First-principles data

C2H6Br5SeTa (#36), -0.8% biaxial strain parallel to (100) / r2SCAN+rVV10 / hole effective mass (harmonic mean over directions) 2.097 m_0 / energy relative to the unstrained structure 0.196 meV/atom / avg. in-plane stress (+ = tension) -0.192 GPa
RbAg2PS4 (#121), in the unit cell of KAg2PS4 / GGA-PBEsol (remark: without LO-TO splitting) / highest Γ-point phonon frequency 523 1/cm
WTaPd4 (#123) / SG4 / wavenumber of the lowest-lying optical phonon at the Brillouin zone centre (negative if imaginary) 64.89 1/cm
C12H12Cl4AuN2 (#2), under 2 GPa pressure / vdW-DF3-opt2 / density of states within about 0.4 eV of the Fermi energy 0.111 states/eV per atom
Ba2FeIrO6 (P-3m1) / PBE+U / lattice constant a 5.793 Å / lattice constant c 14.24 Å
PtSc2SnO6 (#146) / MACE-MPA-0 (machine-learned potential) / wavenumber of the lowest-lying optical phonon at the Brillouin zone centre (negative if imaginary) 29.29 1/cm
ZnSbAs (#156), in the unit cell of HgSbAs / DFT-LDA (remark: doubtful) / average Fermi velocity 8.539 10⁵ m/s
Zn3Al2O6 (#160) / TPSSh / computed electronic band gap 2.71 eV
Hf6NO (#148), under 6 GPa pressure / GGA-PBEsol / atomic volume 16.3 Å³ per atom
Pb4MnSe2Te3 (#107), +2.4% biaxial strain parallel to (001) / HSE (remark: not the ground state) / (001) out-of-plane strain -0.445 %
Mg2Y2O5 (#194) / r²SCAN (remark: doubtful) / hole effective mass (harmonic mean over directions) 1.509 m_0
FePt2Ni (#123), applied [110]–[001] shear of +6.75% / DFT-LDA / magnetic moment per atom 1.10 μ_B/atom
beta-HgS (F-43m), -1.2% uniaxial strain along [111] / HSE / computed direct band gap 0.403 eV / energy relative to the unstrained structure 1.270 meV/atom / applied uniaxial stress (σ > 0 for tension) -0.926 GPa; vs measured: HgS (F-43m): optical gap = 0.54 eV (film, absorption edge from transmission and reflection)
NbCo2Pt (P4/mmm) / r2SCAN-L / atomic volume 13.3 Å³ per atom
Ir3CuAl6 (#156), -2% biaxial strain parallel to (0001) / r²SCAN / (0001) out-of-plane strain 1.438 %
TiPdGe (#62) / GGA-PBEsol / density of states within about 0.4 eV of the Fermi energy 0.470 states/eV per atom
C18H10Br2N2O4 (#14), under 0.5 GPa pressure / HSE06+D3(BJ) / atomic volume 11.1 Å³ per atom; vs measured: C18H10Br2N2O4 (P21/c) at ambient pressure: volume = 11.16 Å³/atom (300 K, diffraction)
Ni3In (I4/mmm) / PET-OMat-S (machine-learned potential) / elastic constant C44 80.41 GPa / ν (Hill average) 0.349 / longitudinal wave velocity of the polycrystalline aggregate 4.928 km/s / speed of sound (shear waves, polycrystal) 2.376 km/s / Debye temperature (elastic) 338.4 K; vs measured: Ni3In (P63/mmc): Debye temperature = 297 K (single crystal, calorimetric, low-temperature specific heat)
Cr4SiC2P (#187), in the unit cell of Nb4SiC2P / GGA-PBEsol / magnetic moment per atom 0.66 μ_B/atom
BaIrGa6 (P4/mmm) / GGA-PBEsol / formation energy from the elements -0.45 eV/atom
MnAuCu (#107) / GGA-PBEsol / density of states within about 0.2 eV of the Fermi energy 0.320 states/eV per atom / average Fermi velocity 7.066 10⁵ m/s / spin polarization near E_F -1.86 % / shear modulus (VRH average) 35.85 GPa / E_VRH 99.63 GPa / elastic constant C11 157.2 GPa
MgP2 (#64) / r²SCAN / B_0 69 GPa
SrCl2 (Pnnm), on the lattice of CaCl2 / GGA-PBEsol / computed direct band gap 5.450 eV; vs measured: unstrained SrCl2 (Fm-3m): band gap = 7.5 eV (Cl K and L2)
Cu3AlTe4 (#121) / PET-OMAD-S (machine-learned potential) / B_0 58 GPa
Ba2AsH (#129) / r²SCAN / formation energy from the elements -1.08 eV/atom
Sn3Si5C8 (#156) / OFR2 (remark: doubtful: it includes the strain energy of another functional's geometry) / formation energy from the elements 0.63 eV/atom
LaCo2B2 (#139), uniaxial [001] strain of -1.5% / LAK / density of states within about 0.2 eV of the Fermi energy 0.387 states/eV per atom
SnSiGeO6 (#1), +0.8% biaxial strain parallel to (010) / GGA-PBEsol (remark: doubtful) / hole effective mass (harmonic mean over directions) 4.262 m_0
PdAgSn4 (#123) / WC / atomic volume 23.6 Å³ per atom
CdIrLi2 (I4/mmm) / DFT-LDA (remark: doubtful) / density of states within about 0.2 eV of the Fermi energy 0.340 states/eV per atom / average Fermi velocity 6.275 10⁵ m/s
L12 TiPd3 (Pm-3m), +1.2% biaxial strain in the (111) plane / DFT-LDA / atomic volume 14.3 Å³ per atom; vs measured: unstrained TiPd3 (Pm-3m): volume = 13.94 Å³/atom (diffraction)
WCo4Al5 (#123) / r2SCAN+SOC (remark: doubtful: the cells may be in different spin or electronic states, so their differences needn't come from the stated change) / density of states within about 0.2 eV of the Fermi energy 0.332 states/eV per atom